When ZnSnO3 (R-3) is measured, the optical gap is 3.7 eV (at an unstated temperature, by optical absorption). At the WC level, ilmenite-type ZnSnO<sub>3</sub> shows a theoretical smallest direct gap of 1.485 eV. At the DFT (PBEsol) level, cubic Co7 Sn1 in Fm-3m, cubic shows a bulk modulus of 205 GPa. According to GFN1-xTB (tight binding), GeSi7 in R-3m (+2.4% biaxial strain in the (0001) plane, other dimensions held) has a density of states within about 0.2 eV of the Fermi level of 0.733 states/eV per atom, an energy relative to the unstrained cell of 17.49 meV/atom and a mean in-plane stress, positive in tension of 4.684 GPa. At the hybrid DFT (HSE06) level, rhombohedral Ca3 Ni2 O6 in R-3c, rhombohedral shows a largest spin moment on one atom of 1.694 μB. According to DFT (PBEsol), tetragonal Br2 I2 Rb2 Sn1 in I4/mmm, tetragonal (at the lattice parameters of Rb<sub>2</sub>GeBr<sub>2</sub>I<sub>2</sub>) has a mean electron effective mass of 0.08 m_e. At the SevenNet-0 (machine-learned potential) level, tetragonal Ca3 In2 O5 Se1 in P4/mmm, tetragonal shows a volume of 17 Å³/atom. According to DFT-LDA, trigonal Nb3 S4 Se4 Ti1 in P3m1, trigonal (at a pressure of 6 GPa) has a net magnetic moment of 0.0 μB/atom. At the hybrid DFT (HSE06) level, rhombohedral Al2 Ga2 N7 Sc3 in R3m, rhombohedral shows a theoretical band gap of 1.8 eV. According to hybrid DFT (HSE06), rhombohedral ordered Mg<sub>0.25</sub>Hg<sub>0.5</sub>Zn<sub>0.25</sub>Se in R3m, rhombohedral has a theoretical band gap of 1.0 eV. At the MACE-MPA-0 (machine-learned potential) level, tetragonal Ge1 Ni2 Pt1 in I-4m2, tetragonal shows an elastic constant C44 of 57.97 GPa, a Poisson's ratio (Hill average) of 0.396, a longitudinal speed of sound in a polycrystal of 4.459 km/s, a transverse speed of sound in a polycrystal of 1.852 km/s and an elastic Debye temperature of 267.0 K. According to DFT (r2SCAN), Ir6NiRu in Cmmm (+1.2% biaxial strain in the (001) plane) has an energy relative to the unstrained cell of 8.577 meV/atom and a mean in-plane stress, positive in tension of 8.354 GPa. According to PET-OMat-S (machine-learned potential), CaNi2Pd2Al6 in Amm2 has a formation energy of -0.6 eV/atom.